{"compound": "SrYGa4", "space_group": "F-43m, #216", "method": "hybrid DFT (HSE06)", "bulk modulus [GPa]": 61}
{"compound": "CuAgCdSiTe4", "space_group": "I-4, #82", "method": "TASK", "hole mass (harmonic mean over directions) [m_e]": 0.288}
{"compound": "Mg2In", "space_group": "I4/mmm, #139", "method": "rev-vdW-DF2", "remark": "without LO-TO splitting", "top optical phonon [cm-1]": 210}
{"compound": "Ga5P2AsSb2", "space_group": "I-4m2", "system": "on the lattice of In5P2AsSb2", "method": "DFT (r2SCAN)", "remark": "without LO-TO splitting", "top optical phonon [cm-1]": 274}
{"compound": "ordered AlAs0.4Sb0.6", "space_group": "I-4m2, #119", "system": "(001) plane strained biaxially by +1%", "method": "MS0", "theoretical smallest direct gap [eV]": 1.317}
{"compound": "WInO4", "space_group": "P21/c, #14", "system": "uniaxially strained by -3.6% along [100]", "method": "hybrid DFT (HSE06)", "density of states within about 0.4 eV of the Fermi level [states/eV per atom]": 0.318, "energy relative to the unstrained cell [meV/atom]": 7.441, "uniaxial stress, positive in tension [GPa]": -5.439}
{"compound": "Nb4AuC2S", "space_group": "P-6m2, #187", "method": "MACE-MPA-0 (machine-learned potential)", "remark": "without LO-TO splitting", "top optical phonon [cm-1]": 479}
{"compound": "Ga2AlBP4", "space_group": "P3m1, #156", "system": "(10-10) plane strained biaxially by -1.5%", "method": "TASK", "theoretical band gap [eV]": 1.04}
{"compound": "MnHgS2", "space_group": "Pmc21", "method": "DFT (r2SCAN)", "remark": "not the ground state", "density [g/cm³]": 5.544, "mean distance to the nearest neighbour [Å]": 2.459, "lattice constant a [Å]": 4.085, "lattice constant b [Å]": 7.034, "lattice constant c [Å]": 6.665, "mean distance from the Mn site to its 4 nearest neighbours [Å]": 2.427}
{"compound": "HfZrSi", "space_group": "Ima2, #46", "method": "DFT (r2SCAN)", "energy of formation [eV/atom]": -0.81}
{"compound": "Mg5ZnO6", "space_group": "P-6m2", "system": "+2% biaxial strain in the (11-20) plane", "method": "hybrid DFT (HSE06)", "theoretical smallest direct gap [eV]": 4.433}
{"compound": "CSi5", "space_group": "Imm2, #44", "method": "DFT (r2SCAN)", "volume [Å³/atom]": 16.3}
{"compound": "zinc-blende Si0.5Ge0.5", "space_group": "F-43m, #216", "system": "uniaxially strained by +3.6% along [001], zero transverse strain", "method": "GFN1-xTB (tight binding)", "remark": "without LO-TO splitting", "top optical phonon [cm-1]": 310, "measured": "Si0.5Ge0.5 (diamond-type random alloy, Fd-3m): highest zone-centre phonon 490 cm⁻¹ (film, 300 K, Raman scattering)"}
{"compound": "GeBi4Te7", "space_group": "P-3m1, #164", "system": "uniaxially strained by -1.6% along [11-20]", "method": "DD-r2SCANH", "theoretical smallest direct gap [eV]": 0.892, "measured": "unstrained GeBi4Te7 (P-3m1): band gap 0.22 eV (0 K, intrinsic conductivity against temperature)"}
{"compound": "MoS3", "space_group": "P63, #173", "method": "SG4", "volume [Å³/atom]": 19.8}
{"compound": "BaLaNi2As2", "space_group": "P-3m1, #164", "method": "DFT (r2SCAN)", "density of states within about 0.2 eV of the Fermi level [states/eV per atom]": 0.399}
{"compound": "wurtzite CdSe", "space_group": "P63mc, #186", "method": "DFT-PBEsol", "volume [Å³/atom]": 28.1, "measured": "volume 28.05 Å³/atom (diffraction)"}
{"compound": "Sr5N2S2", "space_group": "C2/m, #12", "method": "r2SCAN+SOC", "hole mass (harmonic mean over directions) [m_e]": 2.306}
{"compound": "BeGaAlSe4", "space_group": "I-4", "system": "+1.6% biaxial strain in the (001) plane, other dimensions held", "method": "hybrid DFT (HSE06)", "theoretical smallest direct gap [eV]": 2.626, "energy relative to the unstrained cell [meV/atom]": 3.962, "mean in-plane stress, positive in tension [GPa]": 1.706}
{"compound": "NaLiCoSnO4", "space_group": "P2/m, #10", "method": "MACE-MPA-0 (machine-learned potential)", "elastic Debye temperature [K]": 425.0}
{"compound": "SnSi5", "space_group": "I-4m2, #119", "system": "uniaxially strained by +3% along [001]", "method": "DFT-PBEsol", "volume [Å³/atom]": 22.4}
{"compound": "ordered Rb1.5K0.5Po", "space_group": "P-4m2, #115", "method": "DFT (r2SCAN)", "static permittivity": 5.9}
{"compound": "Ge2SiC", "space_group": "P-4m2, #115", "system": "uniaxially strained by +0.75% along [110]", "method": "GFN1-xTB (tight binding)", "density of states within about 0.2 eV of the Fermi level [states/eV per atom]": 0.093, "energy relative to the unstrained cell [meV/atom]": 0.286, "uniaxial stress, positive in tension [GPa]": 0.704}
{"compound": "ZnHfO3", "space_group": "R-3, #148", "method": "DFT (r2SCAN)", "highest zone-centre vibration of the computed cell [cm⁻¹]": 670.1}